Compound; Space group; System; Theory; Remark; Result; experimental value
beta-CuCl(101̄0); -; 16.6 Å slab; DFT (PBE); -; ionization potential (IP) 5.15 eV; -
tetragonal CsHF₂; -; S_F, sublattice concentration 1/16; DFT (PBEsol); doubtful; largest local spin magnetic moment μ_spin 0.517 μ_B; -
monoclinic In₄P₃As; Cm; -; PET-MAD-S 1.6 (machine-learned potential); -; volume per atom 26.4 Å³/atom; -
wurtzite ZnO; P6₃mc; neutral Hᵢ, supercell of 36 atoms; DFT (PBEsol); -; max. displacement of host atoms 0.831 Å; -
orthorhombic MoTaW₂; Ama2; -; EAM (force field); -; "modulus of rigidity (Hill average) 124.2 GPa; modulus of elasticity (Hill average) 322.9 GPa; maximum zone-centre phonon frequency ω_max of the modelled cell 316.4 1/cm; excess enthalpy over a mechanical mixture of Ama2 WMo and Ama2 WTa -18.08 meV per atom; Poisson's ratio (Hill) 0.300; longitudinal wave speed cL in a polycrystal 5.205 km/s"; -
tetragonal TaHfBa₂O₆; P4/mmm; Cl_O (next to 1 Hf and 1 Ta), sublattice concentration 1/18; DFT (PBE); -; substitutional energy 4.87 eV; -
sphalerite ZnSe(110); -; 14.2 Å slab; HSE06@PBE; -; calculated bandgap 2.53 eV; bulk ZnSe (F-43m): band gap 2.67 eV (300 K, direct)
CdI2-type PtSe₂; -; 2D slab, 4 monolayers; optB88-vdW; doubtful; density of states within about 0.2 eV of the Fermi energy 0.174 states/eV per atom; -
PdSn4; Ccce; (001) surface, 12.8 Å film; r2SCAN meta-GGA; -; density of states within about 0.2 eV of the Fermi energy 0.428 states/eV per atom; -
trigonal SiGe₁₅; P3m1; neutral V_Ge (site 12 of 15), supercell of 48 atoms; DFT-LDA; doubtful; "M_tot per cell 0.474 μ_B; largest local spin magnetic moment μ_spin 0.110 μ_B"; -
hexagonal Ga₂Sr; P6/mmm; La_Sr, sublattice concentration 1/8; vdW-DF-C09; -; density of states within about 0.4 eV of the Fermi energy 0.436 states/eV per atom; -
Hf2Au; -; (001) film, about 12 Å thick; DFT (PBE); -; density of states within about 0.2 eV of the Fermi energy 1.378 states/eV per atom; -
cubic NiVSi(110); F4̄3m; 3.9 Å slab; r2SCAN meta-GGA; -; calculated bandgap 0.00 eV; -
Ti2TaPd3SiGe2; Pm; -; DFT (PBEsol); -; "density of states within about 0.4 eV of the Fermi energy 0.570 states/eV per atom; excess enthalpy over a mechanical mixture of Amm2 Ti₂TaPd₃Ge₃ and Amm2 Ti₂TaPd₃Si₃ 0.869 meV per atom"; -
bcc Ta; -; -; DFT (PBE); -; density of states within about 0.4 eV of the Fermi energy 1.311 states/eV per atom; -
orthorhombic AlMo₃; Immm; -; PW91; -; density of states within about 0.4 eV of the Fermi energy 0.725 states/eV per atom; -
monoclinic Hf₂S₃Se; Cm; -; r2SCAN+D3(BJ); -; volume per atom 23.1 Å³/atom; -
GaAlO3; P1; neutral O vacancy (site 4 of 6), 30-atom cell, from the pure elements; DFT (PBEsol); -; formation energy 6.44 eV; -
monoclinic Sn₅S₉Se; Cm; 2D slab, 2 monolayers; PBE+D3(BJ); -; calculated bandgap 1.11 eV; -
Sc3Ga2N5; C2/m; (001) surface, 4.9 Å film; PET-OMat-S (machine-learned potential); -; surface energy γ 1.73 J/m²; -
α-AuSe; -; P_Se (site 1 of 2), sublattice concentration 1/12; r2SCAN+D3(BJ); -; "cell parameter a 11.95 Å; b lattice parameter 3.749 Å; unit-cell edge length c 8.441 Å; average nearest-neighbor distance at the 3-coordinate dopant site 2.362 Å; ΔV/V (per-atom volumes) -1.476 %"; -
hexagonal WHfN₂; P6̄m2; -; DFT-LDA; -; "density of states within about 0.2 eV of the Fermi energy 0.181 states/eV per atom; mean carrier speed at the Fermi energy 2.850 10⁵ m/s; modulus of rigidity (Hill average) 217.5 GPa; modulus of elasticity (Hill average) 537.5 GPa; C11 626.1 GPa; C12 203.7 GPa"; -
cubic Cd₁₃K; Fm3̄c; Al_Cd (12-fold site), sublattice concentration 1/26; DFT (PBE); doubtful: the k-mesh, or the interpolation on it, may be too coarse; density of states within about 0.4 eV of the Fermi energy 0.213 states/eV per atom; -
A-type Lu₂O₃(0001); -; 11.4 Å slab; r2SCAN meta-GGA; -; ionization potential (IP) 6.73 eV; -
fluorite CdF2; Fm-3m; (110) surface, 15.2 Å film; DFT (PBEsol); -; "average nearest-neighbor distance 2.296 Å; film thickness (nucleus to nucleus) 13.39 Å; minimum nearest-neighbour distance 2.244 Å"; -
monoclinic TaAlO₄; C2/m; -; SevenNet-0 (machine-learned potential); -; volume per atom 12.1 Å³/atom; volume 11.73 Å³/atom (diffraction)
monoclinic PdCoSi₂(100); P2₁; 13.8 Å slab; DFT (PBEsol); -; "average nearest-neighbor distance 2.363 Å; film thickness (nucleus to nucleus) 12.22 Å; minimum nearest-neighbour distance 2.284 Å"; -
trigonal Ag₃Li₃Cl₅Br; P3m1; neutral Agᵢ, supercell of 36 atoms; DFT (PBEsol); -; max. displacement of host atoms 0.660 Å; -
tetragonal Ti₆HfN₇; I4/mmm; S_N (site 3 of 4), doped with 7.14% sulfur; DFT (PBEsol); -; density of states within about 0.4 eV of the Fermi energy 0.378 states/eV per atom; -
rhombohedral GeSe; R3m; 2D slab, 2 monolayers; DFT-LDA; -; calculated bandgap 0.92 eV; GeSe (Pnma): band gap 1.26 eV (nanostructure, 4 layers, diffuse reflectance)
rhombohedral AlScN₂; R3m; neutral V_Al, supercell of 28 atoms; r2SCAN meta-GGA; -; "M_tot per cell 3 μ_B; largest local spin magnetic moment μ_spin 0.546 μ_B"; -
trigonal Zr₂SeTe₃; P3m1; neutral V_Te (site 1 of 3), 24-site supercell, all Δμ = 0 relative to the elemental phases; DFT-LDA; doubtful: it includes the strain energy of another functional's geometry; formation energy 1.81 eV; -